r²SCAN gives W2Mn3B5 in Amm2 a mass per unit volume of 10.34 g cm⁻³, an energy of cohesion of 6.08 eV/atom and a D(EF) of 0.304 per eV per atom. PBEsol+U+V (U and V by linear response) predicts that the barium manganese oxide BaMn3O4 in #31 (element: Mn) has a maximum atomic moment m_max within PBEsol+U+V of 4.02 μB. r²SCAN gives CsSbF6 (cesium hexafluoroantimonate) in #148 a volume per atom of 18.1 Å³ per atom. When it is measured, the volume is 18.62 Å³/atom (diffraction). HSE06 predicts that NH4B5O8·4H2O in #82 has a calculated band-gap energy of 7.16 eV. optB86b-vdW gives Cs3TlTeS in #11 a net magnetic moment μ of 0.00 Bohr magnetons per atom. r²SCAN predicts that BiAsO3 in #11 has a mass per unit volume of 7.59 g cm⁻³, a formation energy ΔEcp relative to the most competing phases of 44 meV atom⁻¹ and an energy of cohesion of 4.03 eV/atom. r²SCAN+rVV10 predicts that the sodium bismuth oxide NaBiO2 in #6 has a mass per unit volume of 7.29 g cm⁻³ and an energy of cohesion of 3.80 eV/atom. HSE06 predicts that K2BaO2 in P42/nmc has a calculated band-gap energy of 3.14 eV.